Simulation summary

| formula | symmetry | system | measured | method | remark | result |
|---|---|---|---|---|---|---|
| AgO | P42/mmc | - | AgO (P21/c): density = 7.44 g/cm³ (298 K) | r2SCAN | - | lattice parameter a 3.236 Å; length of lattice vector c 5.545 Å; density 7.084 g/cm³; mean nearest-neighbour distance 2.131 Å |
| MoSi2-type Cr2Al | - | under biaxial strain of +1.6% in the (110) plane | unstrained Cr2Al (C11b, I4/mmm): a = 3.005, c = 8.648 Å; unstrained Cr2Al (I4/mmm): density = 5.633 g/cm³ (X-ray) | r2SCAN | - | lattice parameter a 2.939 Å; length of lattice vector c 8.777 Å; density 5.741 g/cm³; mean nearest-neighbour distance 2.434 Å; shortest center-to-vertex distance in the Al coordination polyhedron 2.620 Å; longest Al bond length in the first coordination shell 2.939 Å |
| cubic CuIn2 | Fm-3m | - | - | r2SCAN | - | lattice parameter a 6.297 Å; density 7.798 g/cm³; mean nearest-neighbour distance 2.727 Å |
| Sc2CS | R3m | - | - | r2SCAN | - | lattice parameter a 3.430 Å; length of lattice vector c 18.22 Å; density 3.595 g/cm³; mean nearest-neighbour distance 2.413 Å; shortest center-to-vertex distance in the Sc coordination polyhedron 2.321 Å; longest Sc bond length in the first coordination shell 2.351 Å |
| B19 VPt | - | uniaxial strain ∥ [010]: -1.6% | VPt (Pmma): a = 4.413, b = 2.693, c = 4.767 Å (X-ray powder diffraction, on the paper's own axes) | r2SCAN | - | lattice parameter a 4.391 Å; b 2.638 Å; length of lattice vector c 4.795 Å; density 14.71 g/cm³; mean nearest-neighbour distance 2.638 Å; shortest center-to-vertex distance in the Pt coordination polyhedron 2.638 Å |
| trigonal NaSrInF6 | P312 | - | - | r2SCAN | - | lattice parameter a 5.668 Å; length of lattice vector c 5.141 Å; density 3.940 g/cm³; mean nearest-neighbour distance 2.143 Å; shortest center-to-vertex distance in the Sr coordination polyhedron 2.441 Å; longest Sr bond length in the first coordination shell 2.441 Å |
| cubic ZrPtGe | F-43m | P = 6 GPa | - | r2SCAN | - | lattice parameter a 6.099 Å; density 10.51 g/cm³; mean nearest-neighbour distance 2.641 Å; shortest center-to-vertex distance in the Zr coordination polyhedron 2.641 Å; longest Zr bond length in the first coordination shell 2.641 Å; ΔV/V -3.450 % |
| hexagonal TiN | P-62m | - | TiN (face-centred cubic, Fm-3m): density = 5.43 g/cm³ | r2SCAN | - | lattice parameter a 5.093 Å; length of lattice vector c 2.795 Å; density 4.909 g/cm³; mean nearest-neighbour distance 2.032 Å |
| CdGaAsSe | R3m | - | - | r2SCAN | - | lattice parameter a 4.116 Å; length of lattice vector c 20.86 Å; density 5.470 g/cm³; mean nearest-neighbour distance 2.503 Å |
| AgGaO2 | I-42d | -2.4% uniaxial strain along [110] | - | HSE06 | - | lattice parameter a 5.053 Å; length of lattice vector c 8.556 Å; density 6.375 g/cm³; mean nearest-neighbour distance 1.974 Å; shortest center-to-vertex distance in the Ga coordination polyhedron 1.844 Å; longest Ga bond length in the first coordination shell 1.844 Å |
| tetragonal LiMgBN2 | I-4m2 | - | LiMgBN2 (tetragonal): density = 1.81 g/cm³ (X-ray density) | PBEsol | - | lattice parameter a 3.776 Å; length of lattice vector c 8.853 Å; density 1.844 g/cm³; mean nearest-neighbour distance 1.637 Å |
| rhombohedral InFeB2O6 | R-3 | - | - | HSE06 | not the ground state | lattice parameter a 4.728 Å; length of lattice vector c 15.05 Å; density 4.931 g/cm³; mean nearest-neighbour distance 1.519 Å |
| monoclinic MnF2Cl2 | P2/c | P = 4.5 GPa | - | r2SCAN+rVV10 | - | lattice parameter a 4.804 Å; b 6.782 Å; length of lattice vector c 4.835 Å; density 3.506 g/cm³; mean nearest-neighbour distance 1.945 Å; average of the 6 shortest interatomic distances from the Mn site 1.975 Å |
| orthorhombic SnGe | Imm2 | - | - | r2SCAN | - | lattice parameter a 4.329 Å; b 14.21 Å; length of lattice vector c 7.492 Å; density 5.515 g/cm³; mean nearest-neighbour distance 2.571 Å; shortest center-to-vertex distance in the Ge coordination polyhedron 2.489 Å |
| rhombohedral GeSb2Te4 | R3m | uniaxial strain ∥ [11-20]: +3% | unstrained GeSb2Te4 (stable, layered, R-3m): density = 6.467 g/cm³ (calculated from lattice parameters) | rVV10 | - | lattice parameter a 4.326 Å; length of lattice vector c 42.83 Å; density 5.824 g/cm³; mean nearest-neighbour distance 3.016 Å; shortest center-to-vertex distance in the Te coordination polyhedron 2.863 Å; longest Te bond length in the first coordination shell 3.377 Å |
| InS | R-3m | - | InS (orthorhombic, Pnnm): density = 5.2 g/cm³ (298 K) | HSE06+D3 | - | lattice parameter a 3.873 Å; length of lattice vector c 25.02 Å; density 4.502 g/cm³; mean nearest-neighbour distance 2.516 Å; shortest center-to-vertex distance in the S coordination polyhedron 2.516 Å; longest S bond length in the first coordination shell 2.516 Å |
| orthorhombic BaMgAu2Sn | F222 | - | - | r2SCAN | - | lattice parameter a 6.533 Å; b 6.568 Å; length of lattice vector c 11.91 Å; density 8.764 g/cm³; mean nearest-neighbour distance 2.945 Å; mean bond length at the Ba site for 16-fold coordination 3.671 Å |
| rhombohedral InB3Sb4 | R3m | P = 10 GPa | - | r2SCAN | - | lattice parameter a 3.523 Å; length of lattice vector c 42.95 Å; density 6.844 g/cm³; mean nearest-neighbour distance 2.268 Å; mean first-shell distance ⟨R⟩ for the Sb site 2.187 Å |
| hexagonal YAgO2 | P6_3/mmc | - | - | r2SCAN | - | lattice parameter a 3.504 Å; length of lattice vector c 12.41 Å; density 5.760 g/cm³; mean nearest-neighbour distance 2.113 Å; shortest center-to-vertex distance in the Y coordination polyhedron 2.276 Å; longest Y bond length in the first coordination shell 2.276 Å |
| triclinic BeInAlTeSe3 | P1 | - | - | r2SCAN | - | lattice parameter a 5.737 Å; b 5.771 Å; length of lattice vector c 6.730 Å; density 4.704 g/cm³; mean nearest-neighbour distance 2.360 Å; shortest center-to-vertex distance in the Se coordination polyhedron 2.255 Å |
| trigonal Sn2GeSi | P3m1 | under biaxial strain of +0.75% in the (11-20) plane | - | r2SCAN | - | lattice parameter a 4.263 Å; length of lattice vector c 7.213 Å; density 4.979 g/cm³; mean nearest-neighbour distance 2.595 Å; shortest center-to-vertex distance in the Sn coordination polyhedron 2.613 Å; longest Sn bond length in the first coordination shell 2.743 Å |
| rhombohedral Al4C3 | R-3m | -1.5% uniaxial strain along [1-100] | unstrained Al4C3 (D71, R-3m): a = 3.33, c = 24.94 Å; unstrained Al4C3 (R-3m): density = 2.99 g/cm³ (specific gravity) | r2SCAN | - | lattice parameter a 3.301 Å; length of lattice vector c 24.96 Å; density 3.014 g/cm³; mean nearest-neighbour distance 1.953 Å; shortest center-to-vertex distance in the C coordination polyhedron 1.914 Å; longest C bond length in the first coordination shell 2.172 Å |
| CaPtN | P42/mmc | - | - | r2SCAN | - | lattice parameter a 3.780 Å; length of lattice vector c 7.052 Å; density 8.211 g/cm³; mean nearest-neighbour distance 2.122 Å; shortest center-to-vertex distance in the N coordination polyhedron 1.890 Å; longest N bond length in the first coordination shell 1.890 Å |
| beta-cristobalite-type GeO2 | I-42d | +1% biaxial strain in the (001) plane | unstrained GeO2 (tetragonal, P42/mnm): density = 6.24 g/cm³ | r2SCAN | - | lattice parameter a 5.109 Å; length of lattice vector c 7.468 Å; density 3.566 g/cm³; mean nearest-neighbour distance 1.749 Å; shortest center-to-vertex distance in the O coordination polyhedron 1.749 Å; longest O bond length in the first coordination shell 1.749 Å |
| rhombohedral TaNb3C3 | R3m | - | - | r2SCAN | - | lattice parameter a 3.133 Å; length of lattice vector c 30.73 Å; density 9.449 g/cm³; mean nearest-neighbour distance 2.197 Å |
| trigonal Hf2NbSe2Te4 | P3m1 | uniaxial strain ∥ [11-20]: +1.5% | - | r2SCAN+D3(BJ) | - | lattice parameter a 3.798 Å; length of lattice vector c 19.80 Å; density 7.441 g/cm³; mean nearest-neighbour distance 2.778 Å; shortest center-to-vertex distance in the Se coordination polyhedron 2.674 Å; longest Se bond length in the first coordination shell 2.688 Å |
| orthorhombic Zr3Ti3Te4 | Amm2 | - | - | r2SCAN+D3(BJ) | - | lattice parameter a 5.105 Å; b 5.105 Å; length of lattice vector c 18.12 Å; density 6.521 g/cm³; mean nearest-neighbour distance 2.863 Å; shortest center-to-vertex distance in the Ti coordination polyhedron 2.832 Å |
| monoclinic InBiS2 | C2/m | - | - | PBEsol | - | lattice parameter a 16.92 Å; b 3.748 Å; length of lattice vector c 6.463 Å; density 6.336 g/cm³; mean nearest-neighbour distance 2.626 Å; ∠(a, c) of the conventional cell 97.08 ° |
| tetragonal WGe2 | I4/mmm | under biaxial strain of -1% in the (001) plane | WGe2 (MoSi2 type, I4/mmm): a = 3.337, c = 8.276 Å (W-rich limit of homogeneity range, quenched from 77 kbar synthesis, X-ray powder diffraction); unstrained WGe2 (MoSi2 type, I4/mmm): density = 12.1 g/cm³ (X-ray density, Ge-rich limit of homogeneity range, X-ray powder diffraction) | r2SCAN | - | lattice parameter a 3.290 Å; length of lattice vector c 8.220 Å; density 12.29 g/cm³; mean nearest-neighbour distance 2.674 Å; shortest center-to-vertex distance in the W coordination polyhedron 2.682 Å; longest W bond length in the first coordination shell 2.775 Å |
| monoclinic Ta4NiIr7 | C2/m | under biaxial strain of -1% in the (001) plane | - | r2SCAN | - | lattice parameter a 7.791 Å; b 7.533 Å; length of lattice vector c 6.365 Å; density 19.87 g/cm³; mean nearest-neighbour distance 2.680 Å; shortest center-to-vertex distance in the Ni coordination polyhedron 2.692 Å |
| Hf2GaN | Cm | - | - | r2SCAN | - | lattice parameter a 5.529 Å; b 3.192 Å; length of lattice vector c 7.235 Å; density 11.86 g/cm³; mean nearest-neighbour distance 2.394 Å; mean bond length at the Hf site for 3-fold coordination 2.240 Å |
| monoclinic RaS2 | C2/c | under biaxial strain of -1.6% in the (001) plane | - | HSE06 | - | lattice parameter a 9.347 Å; b 4.831 Å; length of lattice vector c 9.437 Å; density 5.104 g/cm³; mean nearest-neighbour distance 2.484 Å; shortest center-to-vertex distance in the S coordination polyhedron 2.105 Å |